crystal; symmetry; case; measured; theory; remark; volume [Å³ per atom]
orthorhombic Fe₃Ir₂PdNi₆; Pmm2, No. 25; -; -; HSE06; doubtful; 12
cubic SrTiO₃; -; -; volume = 11.91 Å³/atom (diffraction); PBEsol; -; 12
GaSeS; P-1; -; -; PET-MAD-S 1.6+D3(BJ) (machine-learned potential); -; 23
triclinic In₂Si₄O₁₁; P1̄, No. 2; -; -; MACE-MPA-0+D3(BJ) (machine-learned potential); -; 15
cubic SnTiBr₆; Fm3̄m, No. 225; -; -; LDA; -; 38
orthorhombic Ta₄Mo₃Ir; Pmmm, No. 47; +1.6% biaxial strain in the (001) plane; -; HSE06; -; 17
Nb8Mn; I4/mmm; -; -; GFN1-xTB (tight binding); -; 18
monoclinic Ag₂AuGaF₆; C2/m, No. 12; -; -; r²SCAN; -; 14
tetragonal SrMgAg₅; I4̄m2, No. 119; -; -; PET-MAD-S 1.6 (machine-learned potential); -; 21
C40 TiSi₂; -; +2% biaxial strain in the (10-10) plane; unstrained TiSi2 (Fddd): volume = 14.14 Å³/atom (diffraction); PET-MAD-S 1.6 (machine-learned potential); -; 14
cubic CoNi₅S₈; F4̄3m, No. 216; -; -; PBEsol; -; 14
Mn3HgS2Se2; R3m; -; -; SevenNet-0 (machine-learned potential); -; 25
trigonal CsRbSnF₆; P312, No. 149; -; -; PBEsol+D3(BJ); doubtful: it relaxed to a cell whose proportions differ from the given one's by over 8%; 20
tetragonal LiLa₂AgO₂S₂; P4̄m2, No. 115; -; -; HSE12s; -; 18
tetragonal Ba₂CdN₂; I4/mmm, No. 139; -; -; PET-OMAD-S (machine-learned potential); -; 24
V4AlGa; Cmmm; -; -; PET-OMat-S (machine-learned potential); -; 14